HfZrPd2Cu2Al2 [P-4m2]; HSE; calculated band-gap energy: 0.0 eV
Ca2ZnO3 [P21/m]; GGA-PBEsol; E_form: -2.4 eV/atom
Cu2Al [Fm-3m], lattice parameters set to Au2Al values; HISS; mean density of states in a window of roughly ±0.2 eV centred on E_F: 0.385 states/eV per atom; ⟨v_F⟩: 12.09 10⁵ m/s
ScGe2NbO8 [I-4]; PET-MAD-S 1.6+D3(BJ) (machine-learned potential); shear modulus (VRH average): 86.02 GPa; VRH-averaged elastic modulus E: 228.2 GPa; elastic stiffness coefficient c11: 431.7 GPa; elastic stiffness coefficient c12: 175.5 GPa; elastic stiffness coefficient c13: 126.2 GPa; elastic stiffness coefficient c33: 297.7 GPa
HfZrAg [P4/nmm]; GGA-PBEsol; mean density of states in a window of roughly ±0.2 eV centred on E_F: 0.943 states/eV per atom; shear modulus (VRH average): 44.46 GPa; VRH-averaged elastic modulus E: 117.7 GPa; elastic stiffness coefficient c11: 153.3 GPa; elastic stiffness coefficient c12: 93.44 GPa; elastic stiffness coefficient c13: 97.06 GPa
Sn2PbTe3 [P6322]; PET-OMat-S (machine-learned potential); highest Gamma-point phonon wavenumber of the calculated cell: 116.2 cm^-1
CoInSi [P21/m]; MACE-MPA-0 (machine-learned potential); bulk modulus: 101 GPa
La6SnPbO4 [Cmmm]; SevenNet-0 (machine-learned potential); average volume per atom: 23 Å³ per atom
GaAl2P3 [Pmn21]; GGA-PBEsol; E_form: -0.5 eV/atom
RaAs2O6 [P-31m]; r²SCAN (remark: without LO-TO splitting); highest-frequency Γ mode without LO–TO splitting: 745 cm^-1
Sc2InGaO6 [P-3m1], pressure: 6 GPa; r²SCAN; calculated E_g (direct): 2.982 eV
LaWN3 [P21/m]; GGA-PBEsol; bulk modulus: 100 GPa
TaIrSi2 [Pmc21]; PET-OMat-S (machine-learned potential); frequency of the lowest Γ-point optical mode (negative values denote imaginary frequencies): 64.12 cm^-1
K2AlGaSe4 [I-4]; PBEsol+SOC; electron band mass: 0.26 m_0
chalcopyrite LiInS2 [I-42d]; PET-OMAD-S (machine-learned potential); E_form: -0.9 eV/atom
MgLa2SnO6 [R-3]; r²SCAN+D3(BJ); average volume per atom: 13 Å³ per atom
MgNi3B [Pm-3m]; r²SCAN; room-temperature resistivity: 59 uOhm cm
VMoSi2Ge2 [Cm]; PET-OMat-S (machine-learned potential); E_form: -0.3 eV/atom
Hf2SiGe [Amm2]; MN12-L; mean density of states in a window of roughly ±0.2 eV centred on E_F: 0.265 states/eV per atom
YPt2Ga3 [P6/mmm]; PET-MAD-S 1.6 (machine-learned potential); E_form: -0.9 eV/atom
L11 PtCu; AM05; mean density of states in a window of roughly ±0.2 eV centred on E_F: 0.417 states/eV per atom; ⟨v_F⟩: 7.488 10⁵ m/s; unscreened plasma energy averaged over polarisation directions: 7.072 eV; bare in-plane plasma frequency ω_p,ab: 7.923 eV; intraband plasma energy for polarisation parallel to the c axis: 4.947 eV; ρ_0λ averaged over transport directions: 8.199 10⁻¹⁶ Ω m²
Be3Zn3TeSe5 [Cm]; HSE; calculated band-gap energy: 2.9 eV
MgCd2ZnSe4 [Pmm2]; GGA-PBEsol; polycrystalline shear wave velocity: 1.871 km s⁻¹; Θ_D (elastic): 211.3 K
W5Mo4 [I4/mmm], -3% biaxial strain in the (100) plane, other dimensions held; GGA-PBEsol (remark: without LO-TO splitting); highest-frequency Γ mode without LO–TO splitting: 278 cm^-1
CdSnBiSb [I212121]; GGA-PBEsol; shear modulus (VRH average): 14.57 GPa; VRH-averaged elastic modulus E: 38.91 GPa; Hill-averaged Poisson ratio: 0.335; longitudinal sound velocity v_l (polycrystalline): 3.002 km s⁻¹; polycrystalline shear wave velocity: 1.495 km s⁻¹; Θ_D (elastic): 151.6 K
Mg3Hf2TiIr3Al3 [Imm2]; GGA-PBEsol (remark: doubtful); electron band mass: 1.44 m_0
NbNi4 [I4/m]; r²SCAN; average volume per atom: 12 Å³ per atom
Fe2Al3Ga [C2]; HSE; calculated band-gap energy: 0.7 eV
BaCu2Si [R-3m]; HSE; mean density of states in a window of roughly ±0.2 eV centred on E_F: 0.278 states/eV per atom; ⟨v_F⟩: 6.937 10⁵ m/s; shear modulus (VRH average): 28.33 GPa; VRH-averaged elastic modulus E: 73.08 GPa; elastic stiffness coefficient c11: 136.1 GPa; elastic stiffness coefficient c12: 41.86 GPa
CdSO4 [Cmcm]; LDA (remark: doubtful: it includes the strain energy of another functional's geometry); E_form: -1.7 eV/atom [experiment: CdSO4 (Pmn21): formation enthalpy -933.2 kJ/mol (powder, standard thermochemical table)]
PtFe3 [R-3m]; SOGGA; magnetic moment per atom: 2.1 μB per atom [experiment: PtFe3 (Cu3Au type, Pm-3m): saturation moment per atom 2.24 μB (0 K, ordered state)]
SnO2 [Pbca], (001) plane strained biaxially by +1%; SevenNet-l3i5 (machine-learned potential) (remark: without LO-TO splitting); highest-frequency Γ mode without LO–TO splitting: 640 cm^-1 [experiment: unstrained SnO2 (rutile, P42/mnm): highest zone-centre phonon 776 cm⁻¹ (B2g Raman)]